{"compound": "trigonal Zn₄SSe₂Te", "space_group": "P3m1, No. 156", "system": "(112̄0) surface plane, 10.0 Å film", "method": "r2SCAN+rVV10", "electron affinity [eV]": 3.5}
{"compound": "tetragonal NiCs₂O₂", "space_group": "I4/mmm, No. 139", "system": "(110) surface plane, 6.2 Å film", "method": "PBEsol", "electron affinity [eV]": 2.4}
{"compound": "trigonal Ga₂SeS", "space_group": "P3m1, No. 156", "system": "isolated sheet, 1 layer", "method": "r2SCAN", "remark": "doubtful", "electron affinity [eV]": 3.7}
{"compound": "rutile-type SiO₂", "system": "(100) surface plane, 6.3 Å film", "method": "PBEsol", "electron affinity [eV]": 4.2, "experimental value": "SiO2 (amorphous): electron affinity 0.9 eV (298 K)"}
{"compound": "MoSTe", "space_group": "Cm", "system": "sheet, 2 layers", "method": "PBE0@PBE", "electron affinity [eV]": 3.4}
{"compound": "rhombohedral GaInS₂", "space_group": "R3m, No. 160", "system": "isolated sheet, 3 layers", "method": "r2SCAN+rVV10", "remark": "doubtful", "electron affinity [eV]": 5.2}
{"compound": "rock-salt LiH", "system": "(110) surface plane, 12.6 Å film", "method": "HSE03", "electron affinity [eV]": 1.1}
{"compound": "tetragonal ZrO₂", "system": "(100) surface plane, 9.0 Å film", "method": "PBEsol", "electron affinity [eV]": 2.1, "experimental value": "ZrO2 (phase not stated): electron affinity 2.07 eV"}
{"compound": "beta-Ge₃N₄", "system": "(0001) surface plane, 7.7 Å film", "method": "PBE0@PBE", "electron affinity [eV]": 4.4}
{"compound": "monoclinic TaLuO₄", "space_group": "P2/c, No. 13", "system": "(001) surface plane, 10.5 Å film", "method": "HSE06@PBE", "electron affinity [eV]": 2.5}
{"compound": "Sc4SeTe5", "system": "sheet", "method": "LDA", "electron affinity [eV]": 5.2}
{"compound": "Bi2Te2S", "space_group": "R-3m", "system": "sheet, 2 layers", "method": "PBE0@PBE", "electron affinity [eV]": 4.2}
{"compound": "monoclinic InAlSc₂N₄", "space_group": "Cm, No. 8", "system": "(010) surface plane, 7.8 Å film", "method": "PBEsol", "electron affinity [eV]": 3.6}
{"compound": "trigonal Zn₃S₂Se", "space_group": "P3m1, No. 156", "system": "(112̄0) surface plane, 7.7 Å film", "method": "PBE0@PBE", "electron affinity [eV]": 2.9}
{"compound": "CdI2-type PdTe₂", "system": "(101̄0) surface plane, 3.5 Å film", "method": "optB88-vdW", "electron affinity [eV]": 4.4}
{"compound": "hexagonal Zn₂SSe", "space_group": "P6₃mc, No. 186", "system": "(101̄0) surface plane, 3.4 Å film", "method": "PBE+D3", "electron affinity [eV]": 3.6}
{"compound": "orthorhombic Ag₂GeS₃", "space_group": "Cmc2₁, No. 36", "system": "(100) surface plane, 5.8 Å film", "method": "LDA", "electron affinity [eV]": 4.5}
{"compound": "rhombohedral Sn₂GeSi", "space_group": "R3m, No. 160", "system": "(112̄0) surface plane, 8.7 Å film, hydrogen-capped", "method": "HSE06", "electron affinity [eV]": 3.4}
{"compound": "trigonal WSSe", "space_group": "P3̄m1, No. 164", "system": "isolated sheet, 2 layers", "method": "PBE+D3(BJ)", "electron affinity [eV]": 3.4}
{"compound": "trigonal GaBP₂", "space_group": "P3m1, No. 156", "system": "(112̄0) surface plane, 7.0 Å film", "method": "PBE", "electron affinity [eV]": 4.2}
{"compound": "wurtzite GaN", "system": "(101̄0) surface plane, 8.4 Å film", "method": "PBEsol", "electron affinity [eV]": 4.3, "experimental value": "electron affinity 4.06 eV ((10-10) face, scanning tunnelling spectroscopy in vacuum)"}
{"compound": "zinc-blende AlAs", "space_group": "F4̄3m, No. 216", "system": "(110) surface plane, 8.1 Å film", "method": "PBEsol+D3", "electron affinity [eV]": 4.2, "experimental value": "AlAs (F-43m): electron affinity 3.5 eV (300 K)"}
{"compound": "antifluorite K₂Te", "system": "(111) surface plane, 9.5 Å film", "method": "HSE06@PBE", "electron affinity [eV]": 1.3}
{"compound": "geikielite (MgTiO3)", "space_group": "R-3", "system": "(11-20) surface, 10.1 Å film", "method": "PBEsol", "electron affinity [eV]": 3.9}
{"compound": "Hf2ZrS4Te2", "space_group": "C2/m", "system": "sheet, 1 layer", "method": "PBE+D3(BJ)", "electron affinity [eV]": 5.1}
{"compound": "rock-salt LuN", "system": "(001) surface plane, 14.1 Å film", "method": "HSE06", "electron affinity [eV]": 2.7}
{"compound": "trigonal ZnCdS₂", "space_group": "P3m1, No. 156", "system": "(112̄0) surface plane, 7.9 Å film", "method": "PBEsol", "electron affinity [eV]": 4.0}
{"compound": "rock-salt ScN", "system": "(001) surface plane, 6.8 Å film", "method": "PW91", "electron affinity [eV]": 3.1}
{"compound": "Ga2Al3Sb5", "space_group": "Imm2", "system": "(100) surface, 4.4 Å film", "method": "SCAN", "electron affinity [eV]": 3.8}
{"compound": "rhombohedral Ni₂ScLuSb₂", "space_group": "R3m, No. 160", "system": "(112̄0) surface plane, 4.3 Å film", "method": "PBE", "electron affinity [eV]": 3.2}
{"compound": "orthorhombic GeSi₃", "space_group": "Cmcm, No. 63", "system": "(110) surface plane, 19.0 Å film, hydrogen-capped", "method": "PBEsol", "electron affinity [eV]": 3.9}
{"compound": "rhombohedral WS₂", "system": "isolated sheet, 1 layer", "method": "r2SCAN", "electron affinity [eV]": 3.8}